Compound & Symmetry & Method & Result & experimental value \\
\hline
CuO & I4/mmm, no. 139 & DFT-r2SCAN & V/N 10.4 A^3/atom & CuO (C2/c): volume = 9.85 Å³/atom (diffraction) \\
Rb3I2 & R-3m & optB86b-vdW & V/N 57.6 A^3/atom & - \\
LuMnGe & Pnma & DFT-r2SCAN & magnetic moment per atom 0.00 μ_B/atom & - \\
KAgI2 & Pna21 & DFT-HSE06 & calculated direct gap E$_{g}$^dir 3.59 eV & - \\